Simulation summary

Formula, Space group, Method, Result, observed
orthorhombic AlCuGaZr, "Pmmm, no. 47", DFT (r2SCAN), ρ 6.498 g/cm³; nearest-neighbor distance averaged over all atoms 2.806 Å; a 3.965 Å; b lattice parameter 3.971 Å; lattice parameter c 4.081 Å; Zr-site bond length averaged over the 12 nearest neighbours 2.833 Å, -
tetragonal CaLa2RuY, "P4/mmm, no. 123", DFT (r2SCAN), ρ 4.830 g/cm³; nearest-neighbor distance averaged over all atoms 3.023 Å; a 5.576 Å; lattice parameter c 5.616 Å; Ca-site bond length averaged over the 12 nearest neighbours 3.952 Å, -
tetragonal CdMgTe2, "P4/mmm, no. 123", DFT (r2SCAN), ρ 5.944 g/cm³; nearest-neighbor distance averaged over all atoms 3.010 Å; a 4.257 Å; lattice parameter c 6.042 Å; Te-site bond length averaged over the 6 nearest neighbours 3.014 Å, -
trigonal Au2BaIn2Mg, "P-3m1, no. 164", DFT (r2SCAN), ρ 8.366 g/cm³; nearest-neighbor distance averaged over all atoms 2.949 Å; a 4.736 Å; lattice parameter c 8.022 Å; Ba-site bond length averaged over the 14 nearest neighbours 3.771 Å, -
triclinic AuCu2In3Ni3Pd3, "P-1, no. 2", DFT (r2SCAN), ρ 11.01 g/cm³; nearest-neighbor distance averaged over all atoms 2.663 Å; a 5.417 Å; b lattice parameter 5.464 Å; lattice parameter c 6.724 Å; mean bond length at the Au site for 12-fold coordination 2.772 Å, -
TaAu, P4/nmm, DFT (r2SCAN), ρ 17.83 g/cm³; nearest-neighbor distance averaged over all atoms 2.876 Å; a 2.876 Å; lattice parameter c 8.510 Å; Ta-site bond length averaged over the 12 nearest neighbours 2.923 Å, -
rhombohedral CdPbTe2, "R-3m, no. 166", DFT (r2SCAN), ρ 7.593 g/cm³; nearest-neighbor distance averaged over all atoms 3.113 Å; a 4.465 Å; lattice parameter c 21.84 Å; Cd-site bond length averaged over the 6 nearest neighbours 3.068 Å, -
trigonal Hf2O9Pb3Sn, "P3m1, no. 156", hybrid DFT (HSE06), ρ 9.675 g/cm³; nearest-neighbor distance averaged over all atoms 2.110 Å; a 5.829 Å; lattice parameter c 7.241 Å; Sn-site bond length averaged over the 6 nearest neighbours 2.066 Å, -
rhombohedral Al2In3P2Sb3, "R3m, no. 160", DFT (r2SCAN), ρ 4.745 g/cm³; nearest-neighbor distance averaged over all atoms 2.607 Å; a 4.320 Å; lattice parameter c 53.63 Å; In-site bond length averaged over the 4 nearest neighbours 2.738 Å, -
monoclinic Co2Fe6NiPd3, "C2/m, no. 12", DFT (PBEsol), ρ 9.524 g/cm³; nearest-neighbor distance averaged over all atoms 2.560 Å; a 7.313 Å; b lattice parameter 7.195 Å; lattice parameter c 5.788 Å; lattice angle β of the conventional cell 108.0 degrees, -
tetragonal AsCa4ClSe2, "I4/mmm, no. 139", DFT (r2SCAN), ρ 3.415 g/cm³; nearest-neighbor distance averaged over all atoms 2.906 Å; a 5.890 Å; lattice parameter c 12.02 Å; mean bond length at the Se site for 6-fold coordination 2.968 Å, -
orthorhombic Bi3CuGe2, "Imm2, no. 44", DFT (r2SCAN), ρ 7.493 g/cm³; nearest-neighbor distance averaged over all atoms 2.654 Å; a 4.459 Å; b lattice parameter 13.25 Å; lattice parameter c 6.271 Å; Bi-site bond length averaged over the 4 nearest neighbours 2.722 Å, -
tetragonal CuPPd, "P4/nmm, no. 129", DFT (r2SCAN), ρ 8.176 g/cm³; nearest-neighbor distance averaged over all atoms 2.390 Å; a 3.657 Å; lattice parameter c 6.102 Å; Cu-site bond length averaged over the 4 nearest neighbours 2.423 Å, -
Cd2Mg5S7, R3m, DFT (PBEsol), ρ 2.922 g/cm³; nearest-neighbor distance averaged over all atoms 2.456 Å; a 4.035 Å; lattice parameter c 69.00 Å; S-site bond length averaged over the 4 nearest neighbours 2.469 Å, -
L21 InNi2Ti, -, DFT (r2SCAN), ρ 8.332 g/cm³; nearest-neighbor distance averaged over all atoms 2.627 Å; a 6.067 Å; Ti-site bond length averaged over the 8 nearest neighbours 2.627 Å, a = 6.098 Å (X-ray diffraction)
orthorhombic AlAs4BIn2, "Amm2, no. 38", DFT (r2SCAN), ρ 5.118 g/cm³; nearest-neighbor distance averaged over all atoms 2.332 Å; a 3.989 Å; b lattice parameter 7.972 Å; lattice parameter c 11.57 Å; mean first-shell distance at the As site 2.354 Å, -